Calculated properties

Compound & Space group & Case & measured & Method & Remark & Result \\
\hline
Na$_{2}$SnGeI$_{6}$ & No. 146 & - & - & DFT-HSE06 & doubtful: this method may have relaxed the cell to another structure than the given one & calculated direct gap E$_{g}$,dir 2.673 eV \\
BaSrCa3Te5 & Cm & - & - & PET-OMAD-S+D3(BJ) (machine-learned potential) & - & enthalpy of formation -1.70 eV atom⁻¹ \\
Hf$_{3}$VC$_{4}$ & No. 47 & - & - & r²SCAN-L & doubtful: it includes the strain energy of another functional's geometry & enthalpy of formation -0.89 eV atom⁻¹ \\
MgCd$_{3}$Hg$_{2}$Te$_{6}$ & No. 156 & - & - & PET-OMAD-S (machine-learned potential) & without LO-TO splitting & maximum zone-center phonon frequency (no LO-TO splitting) 254 1/cm \\
Mg$_{2}$Cd & No. 15 & - & - & HISS & - & volume per atom 21.8 Å^3/atom \\
CaPdAuGa$_{2}$ & No. 119 & - & - & SCAN & - & DOS within ~0.2 eV of E$_{F}$ 0.406 states/eV per atom \\
GeSiC2 & P-4m2 & +2.4% biaxial strain in the (001) plane & - & PET-OMAD-S (machine-learned potential) & - & E$_{strain}$ 14.18 meV per atom; direction-averaged in-plane stress σ$_{ip}$ (positive for tension) 8.322 GPa \\
TiRuNiAl & No. 216 & fixed TiRuRhAl cell & - & mTASK & - & DOS within ~0.2 eV of E$_{F}$ 0.376 states/eV per atom; average v$_{F}$ 3.918 10⁵ m/s; spin polarization near E$_{F}$ 50.99 %; maximum spin magnetic moment on a single atom 0.668 μ_B \\
Ba$_{2}$MgSeO$_{6}$ & No. 225 & - & - & GAM & - & calculated direct gap E$_{g}$,dir 0.598 eV \\
BaTiP2 & R-3m & on the lattice of BaZrP2 & - & DFT-r2SCAN & - & average distance from each atom to its closest neighbor 2.805 Å; average distance from the Ti site to its 6 nearest neighbors 2.653 Å \\
Cd$_{2}$SnSiAs$_{4}$ & No. 82 & - & - & DFT-PBEsol & - & enthalpy of formation -0.09 eV atom⁻¹ \\
La$_{6}$P$_{2}$Se$_{3}$S & No. 5 & - & - & DFT (LDA) & doubtful: it includes the strain energy of another functional's geometry & enthalpy of formation -1.96 eV atom⁻¹ \\
HfNbC$_{2}$ & No. 166 & - & - & rSCAN & - & DOS within ~0.2 eV of E$_{F}$ 0.311 states/eV per atom; average v$_{F}$ 6.537 10⁵ m/s \\
ZrGe$_{2}$C$_{3}$ & No. 44 & - & - & PBE0-1/3 & - & softest optical mode frequency at q = 0 (negative if unstable) 138.9 1/cm \\
Bi$_{3}$SbGe$_{2}$O$_{10}$ & No. 1 & - & - & DFT-PBEsol & - & Hill-averaged shear modulus G$_{H}$ 41.32 GPa; aggregate Young's modulus Y (VRH) 102.1 GPa; ω$_{max}$(Γ) of the simulation cell 806.7 1/cm; excess enthalpy over a mechanical mixture of Cmc21 Bi$_{2}$GeO$_{5}$ and Cmc21 Sb$_{2}$GeO$_{5}$ 1.648 meV per atom; Poisson's ratio (Voigt–Reuss–Hill average) 0.235; longitudinal sound velocity v$_{l}$ (polycrystalline) 3.958 km s⁻¹ \\
Pt$_{3}$Ni$_{2}$In & No. 123 & - & - & DFT-r2SCAN & - & bulk modulus B$_{0}$ 203 GPa \\
CdZn$_{3}$Se$_{2}$Te$_{2}$ & No. 6 & - & - & DFT-HSE06 & - & softest optical mode frequency at q = 0 (negative if unstable) 41.97 1/cm \\
LaCoH$_{6}$ & No. 166 & -0.5% isotropic strain within the (0001) plane & - & MS2 & doubtful: the k-points may have missed a band edge, or a crossing of bands & calculated energy gap 2.57 eV \\
LaAgZn$_{2}$ & No. 216 & - & - & MACE-MPA-0 (machine-learned potential) & - & bulk modulus B$_{0}$ 60 GPa \\
Ru$_{2}$Ni & No. 139 & - & - & DFT (LDA) & - & DOS within ~0.2 eV of E$_{F}$ 1.216 states/eV per atom; average v$_{F}$ 3.734 10⁵ m/s \\
WNb$_{3}$Si$_{3}$Ge & No. 6 & - & - & DFT-PBEsol & - & volume per atom 15.7 Å^3/atom \\
TaNbWCu & No. 99 & - & - & DFT-PBEsol & - & elastic stiffness c13 158.2 GPa; elastic stiffness c33 293.1 GPa; elastic stiffness c44 67.04 GPa; unscreened plasma energy averaged over polarisation directions 5.134 eV; bare in-plane plasma frequency ω$_{p}$,ab 4.977 eV; intraband plasma frequency ω$_{p}$ (E ∥ c) 5.434 eV \\
cubic AlN & No. 216 & +1.5% strain along the [111] axis, no transverse cell relaxation & AlN (F-43m): smallest direct gap = 5.93 eV (film, spectroscopic ellipsometry) & DFT-HSE06 & - & calculated direct gap E$_{g}$,dir 5.377 eV \\
LuNbO$_{4}$ & No. 141 & at 6 gigapascals & - & r²SCAN+SOC & - & volume per atom 13.5 Å^3/atom \\